Computed values

AlGaSc2O6 in P-6m2, hexagonal, -3% biaxial strain parallel to (0001), zero out-of-plane strain
functional: r2SCAN meta-GGA
hole mass (harmonic mean over directions): 1.172 m_e

MgHfSi2O7 in C2, -1.2% biaxial strain in the (010) plane
functional: DFT (PBE)
energy relative to the unstrained cell: 2.474 meV/atom
mean in-plane stress, positive in tension: -2.826 GPa

hexagonal PbPt
functional: PET-OMAD-S (machine-learned potential)
lowest optical phonon at the zone centre (negative if imaginary): 70.94 cm⁻¹

Y2SiO5 in Cmcm, orthorhombic
functional: DFT (PBE)
calculated smallest direct gap: 3.821 eV
measured: Y2SiO5 (C2/c): optical gap 6.69 eV (8 K)

ZnCo4Ge3 in R3, rhombohedral
functional: r2SCAN meta-GGA
magnetic moment: 0.29 μB per atom

ordered Sn0.1Si0.4Ge0.5 in R3m, rhombohedral
functional: PET-OMat-S (machine-learned potential)
bulk modulus: 64 GPa

Nb2LiKSe4 in P-3m1, trigonal
functional: DFT-LDA
remark: doubtful: it includes the strain energy of another functional's geometry
formation energy: -1.13 eV per atom

SnC in P-6m2, hexagonal
functional: r2SCAN meta-GGA
calculated band gap: 0.00 eV

Cu3Au7 in C2, monoclinic, (100)-plane biaxial strain: +1.5%
functional: DFT (PBE)
strain normal to the (100) plane: -2.236 %

In4CuAg3 in Pmm2, orthorhombic
functional: DFT (PBE)
formation energy: 0.05 eV per atom

ordered Ga0.5Al0.5N in P3m1, trigonal, -1.5% axial strain in the [1-100] direction
functional: DFT (PBE)
volume: 11.4 Å³ per atom

AlLi2 in Cmcm, orthorhombic
functional: PET-OMat-S (machine-learned potential)
volume: 16.3 Å³ per atom

CuSbSe2 in P3m1, trigonal
functional: AM05
density of states within about 0.2 eV of the Fermi level: 0.425 states/eV per atom
mean Fermi velocity: 4.222 10⁵ m/s

NbAs in Fm-3m, cubic
functional: DFT (PBE)
formation energy: -0.24 eV per atom

h-BN in P63/mmc, hexagonal, -0.8% axial strain in the [1-100] direction
functional: GFN1-xTB (tight binding)
energy relative to the unstrained cell: 1.430 meV/atom
uniaxial stress, positive in tension: -6.280 GPa

B2NAs in P-4m2, tetragonal
functional: DFT-LDA
shear modulus (Hill average): 183.8 GPa
Young's modulus (Hill average): 427.8 GPa
elastic constant C11: 462.0 GPa
elastic constant C12: 48.39 GPa
elastic constant C13: 107.4 GPa
elastic constant C33: 460.4 GPa

TaSiC2 in P63mc, hexagonal, -1.5% axial strain in the [1-100] direction
functional: DFT (PBEsol)
lattice constant a: 3.158 Å
lattice constant c: 11.08 Å
density: 8.013 g/cm³
mean distance to the nearest neighbour: 1.945 Å
shortest distance from Ta to its first shell of neighbours: 2.033 Å
longest distance from Ta to its first shell of neighbours: 2.156 Å

AlCoMoTi in Pmmm, orthorhombic
functional: WC
density of states within about 0.2 eV of the Fermi level: 1.048 states/eV per atom
mean Fermi velocity: 3.077 10⁵ m/s

In2SbBr in P-6m2, hexagonal
functional: PBE+D3(BJ)
density of states within about 0.2 eV of the Fermi level: 0.437 states/eV per atom

zinc-blende AlP in F-43m, +2.25% biaxial strain in the (001) plane
functional: DFT (PBE)
calculated smallest direct gap: 2.742 eV
measured: unstrained AlP (F-43m): smallest direct gap 3.6 eV (298 K)

zircon (ZrSiO4), (001)-plane biaxial strain: +1.5%
functional: HSE06@PBE
calculated band gap: 6.76 eV
measured: unstrained ZrSiO4 (body-centred tetragonal, I41/amd): band gap 6.5 eV (approximate experimental value)

YTaO4 in P-4m2
functional: MACE-MPA-0 (machine-learned potential)
volume: 11.7 Å³ per atom
measured: YTaO4 (P2/c): volume 12.21 Å³/atom (diffraction)

Al3PAs2 in Cm, monoclinic
functional: SCAN
remark: doubtful: it includes the strain energy of another functional's geometry
formation energy: -0.65 eV per atom

ZnMnBr4 in P2/m, monoclinic
functional: rev-vdW-DF2
remark: doubtful
hole mass (harmonic mean over directions): 1.152 m_e

wurtzite CdS
functional: DFT (PBEsol)
volume: 24.8 Å³ per atom
measured: volume 25.12 Å³/atom (diffraction)

ReVS2Se2 in P-6m2
functional: revPBE
magnetic moment: 0.20 μB per atom

YAgCs2Cl6 in Fm-3m, cubic
functional: GLLB-SC
hole mass (harmonic mean over directions): 0.946 m_e

InCdTeSe in P4/mmm, tetragonal
functional: PBE+D4
density of states within about 0.2 eV of the Fermi level: 0.227 states/eV per atom
mean Fermi velocity: 11.19 10⁵ m/s

Pt3TiSi3Ge in Pm, monoclinic
functional: revTPSS
calculated band gap: 0.00 eV

HfCr3N4 in Pm-3m
functional: DFT (PBEsol)
remark: not the ground state
density: 8.500 g/cm³
mean distance to the nearest neighbour: 2.121 Å
lattice constant a: 4.241 Å
mean distance from the Cr site to its 6 nearest neighbours: 2.121 Å

SnSi6C3 in Cm, monoclinic, +5.4% shear deformation between [100] and [010]
functional: PW91
density of states within about 0.2 eV of the Fermi level: 0.219 states/eV per atom

VTiHfN3 in P-3m1, trigonal, 0% unlike-species pairs, P-3m1 ordering
functional: DFT (PBE)
remark: doubtful: it includes the strain energy of another functional's geometry
formation energy: -1.64 eV per atom